formula	symmetry	case	method	remark	enthalpy of formation [eV per atom]	measured
W4S3Se5	Cm	Cm order with 55% unlike pairs	PET-OMat-S (machine-learned potential)	doubtful: it includes the strain energy of another functional's geometry	-0.64	-
BaSrW₂O₆	Fm3̄m	-	r²SCAN+rVV10	doubtful: it includes the strain energy of another functional's geometry	-2.62	-
Li₄CaCdSn₂	R3̄m	-	MACE-MPA-0 (machine-learned potential)	-	-0.40	-
GeSiCSn	Pmm2	-	PBEsol	-	0.42	-
Y2Sc3Al2N7	R3m	-	PET-MAD-S 1.6+D3(BJ) (machine-learned potential)	-	-1.88	-
Hf₂Zr₄CO₅	P3m1	-	SevenNet-0 (machine-learned potential)	-	-2.13	-
GaSe	-	freestanding sheet	PBEsol	-	-0.55	-
NaLi6BiO6	R-3m	-	revPBE+D3(BJ)	doubtful: it includes the strain energy of another functional's geometry	-1.73	-
NaHF₂	R3̄m	-	PBE	doubtful: it includes the strain energy of another functional's geometry	-2.28	formation enthalpy -920.5 kJ/mol (298.15 K, evaluated thermochemical table)
In₄TeSe₂S	P3m1	-	SevenNet-l3i5+D3(BJ) (machine-learned potential)	-	-0.45	-
TaMnC	I4̄m2	-	PBEsol	not the ground state	-0.09	-
Pt4GeSi	C2/m	-	PBEsol	-	-0.57	-